DFT results

According to HSE06, BeCuGaSe3 (space group Cc) has a volume per atom of 20.3 Å³/atom.
At the HSE06 level, In3PAsSb (space group Pm) (-3.6% strain along [100], no Poisson relaxation) (remark: doubtful) shows an extinction coefficient κ (λ = 589 nm) of 0.518.
At the r2SCAN+D3(BJ) level, C14H12N2O4 (space group P-1) (under 1.5 GPa pressure) (remark: doubtful: two programs disagree under rVV10) shows a hole conductivity effective mass (directional harmonic mean) of 2.313 m0.
At the HSE06+BSE level, SrPbZn2Cl8 (space group I-4) (on the lattice of SrCaZn2Cl8) shows a ground-state direct-exciton binding energy of 0.708 eV, an energy of the first bright exciton of 4.876 eV, a strong optical absorption onset E_onset at 10 μm⁻¹ of 4.695 eV, a spectral reflectance at 589 nm of 12.60 % and a RI at 589 nm of 2.101.
At the PBEsol level, Sc5PSe4 (space group I4/m) (+0.8% uniaxial strain along [100]) shows a mean density of states in a window of roughly ±0.2 eV centred on EF of 0.510 states/eV per atom, an elastic strain energy of 0.518 meV atom⁻¹ and a σ_uniaxial (tensile > 0) of 1.105 GPa.
According to PBEsol, CrGaF6 (space group P-3) has a theoretical energy band gap of 1.38 eV.
At the r2SCAN+D3(BJ)-ATM level, C16H24Cl2N2O4 (space group P-1) ((001) in-plane biaxial strain of +1%) shows a theoretical energy band gap of 1.83 eV.
According to rVV10, C6N6O3 (space group P21) (remark: doubtful) has a hole conductivity effective mass (directional harmonic mean) of 5.370 m0.
At the HSE12s level, HfTaGe (space group I4/mmm) shows a mean density of states in a window of roughly ±0.2 eV centred on EF of 0.331 states/eV per atom, a modulus of rigidity (Hill average) of 82.85 GPa, a VRH-averaged elastic modulus E of 213.9 GPa, a C11 of 224.8 GPa, a C12 of 173.9 GPa and a C13 of 101.8 GPa.
At the mBJ level, MgZnGa4O8 (space group Amm2) shows an average electron effective mass of 0.33 m0.
According to GAM, Zr2TiCo3Cu6 (space group Fmmm) ((001) in-plane biaxial strain of +0.8%) has a theoretical energy band gap of 0.00 eV.
At the OFR2 level, MnPt3 (space group P4/mmm) (remark: not the ground state) shows a volume per atom of 14.7 Å³/atom. Experimentally, MnPt3 (Pm-3m) has a volume of 14.83 Å³/atom (diffraction).